Ga1 In1 S2, 2D slab, +2% biaxial strain in its plane; r2SCAN (remark: without LO-TO splitting); highest optical phonon frequency at Γ 320 1/cm
Mn1 O6 Os1 Sr2 [#123]; PET-OMat-S (machine-learned potential) (remark: without LO-TO splitting); highest optical phonon frequency at Γ 669 1/cm
O2 Sn1 Zn1 [#99]; PBE+D3(BJ) (remark: without LO-TO splitting); highest optical phonon frequency at Γ 525 1/cm
In1 Li1 O1 [#123], +0.5% biaxial strain in the (001) plane; MACE-MPA-0 (machine-learned potential) (remark: without LO-TO splitting); highest optical phonon frequency at Γ 361 1/cm
Cd1 Sb2 Sn1 [#160]; PBE (remark: without LO-TO splitting); highest optical phonon frequency at Γ 173 1/cm
CO2 (carbon dioxide) [#180]; PBEsol (remark: without LO-TO splitting); highest optical phonon frequency at Γ 1241 1/cm [experiment: CO2 (alpha-CO2 (cubic), Pa-3): highest zone-centre phonon 2344 cm⁻¹ (film, 65 K, infrared transmission spectroscopy)]
Ge3Si5 [Cm], +1.5% uniaxial strain along [100]; Tersoff (force field) (remark: without LO-TO splitting); highest optical phonon frequency at Γ 508 1/cm
rock-salt rubidium bromide, +2% biaxial strain in the (001) plane, other dimensions held; PBEsol (remark: without LO-TO splitting); highest optical phonon frequency at Γ 87 1/cm [experiment: RbBr (Fm-3m): highest zone-centre phonon 88 cm⁻¹ (film, far-infrared transmission)]
tetragonal LaOF [P4/nmm]; PBEsol (remark: without LO-TO splitting); highest optical phonon frequency at Γ 488 1/cm
Al2 In1 Sb3 [#156], +0.5% uniaxial strain along [1-100]; PBE (remark: without LO-TO splitting); highest optical phonon frequency at Γ 308 1/cm
InGaAlN3 [Imm2]; PET-MAD-S 1.6 (machine-learned potential) (remark: without LO-TO splitting); highest optical phonon frequency at Γ 645 1/cm
GaN, sheet; PBE (remark: without LO-TO splitting); highest optical phonon frequency at Γ 697 1/cm
MoN (molybdenum mononitride) [#187], on the lattice of NbN; PBE (remark: without LO-TO splitting); highest optical phonon frequency at Γ 423 1/cm
Mo6 Pt1 Rh1 [#123]; PET-MAD-S 1.6 (machine-learned potential) (remark: without LO-TO splitting); highest optical phonon frequency at Γ 214 1/cm
Hf3 O9 Pb2 Sn1 [#164]; PBEsol (remark: without LO-TO splitting); highest optical phonon frequency at Γ 841 1/cm
MgCl2 (magnesium dichloride) [#136], -1% biaxial strain in the (001) plane; PBE (remark: without LO-TO splitting); highest optical phonon frequency at Γ 303 1/cm
NbSe2 (niobium diselenide), 2D slab; r2SCAN (remark: without LO-TO splitting); highest optical phonon frequency at Γ 295 1/cm
Ge2 Mg1 Mn1 N4 [#8]; MACE-MPA-0 (machine-learned potential) (remark: not the ground state; without LO-TO splitting); highest optical phonon frequency at Γ 826 1/cm
As1 La1 O6 Ti1 [#149]; PBE (remark: without LO-TO splitting); highest optical phonon frequency at Γ 669 1/cm
Cd1 Mg1 S1 Te1 [#156], +1% biaxial strain in the (0001) plane; PBE (remark: without LO-TO splitting); highest optical phonon frequency at Γ 331 1/cm
Al1 B1 Ga1 N3 [#156]; r2SCAN (remark: without LO-TO splitting); highest optical phonon frequency at Γ 1091 1/cm
Gd1 La1 Pd4 [#216]; PET-OMat-S (machine-learned potential) (remark: without LO-TO splitting); highest optical phonon frequency at Γ 232 1/cm
TiSSe, sheet; GFN1-xTB (tight binding) (remark: without LO-TO splitting); highest optical phonon frequency at Γ 310 1/cm
B4 Mn3 W3 [#38]; MACE-MPA-0 (machine-learned potential) (remark: without LO-TO splitting); highest optical phonon frequency at Γ 664 1/cm
Cu2 In2 S1 Se3 [#5]; SevenNet-l3i5+D3(BJ) (machine-learned potential) (remark: without LO-TO splitting); highest optical phonon frequency at Γ 297 1/cm
WGe2 (tungsten digermanide) [#139]; CHGNet 0.3.0 (machine-learned potential) (remark: without LO-TO splitting); highest optical phonon frequency at Γ 200 1/cm
In1 N4 Ti3 [#221]; PET-MAD-S 1.6 (machine-learned potential) (remark: without LO-TO splitting); highest optical phonon frequency at Γ 614 1/cm
CuInF4 [C2/m], -0.8% biaxial strain in the (001) plane; PBEsol (remark: without LO-TO splitting); highest optical phonon frequency at Γ 457 1/cm
rock-salt ScAs [Fm-3m], +1% biaxial strain in the (001) plane; LDA (remark: without LO-TO splitting); highest optical phonon frequency at Γ 263 1/cm
InLiTe [Pnma]; PET-OMat-S (machine-learned potential) (remark: without LO-TO splitting); highest optical phonon frequency at Γ 277 1/cm
antiperovskite Ca3SbN, +1% uniaxial strain along [110]; PBE (remark: without LO-TO splitting); highest optical phonon frequency at Γ 322 1/cm
SnSiO4 [Cmmm], -1% biaxial strain in the (001) plane; PBEsol (remark: without LO-TO splitting); highest optical phonon frequency at Γ 848 1/cm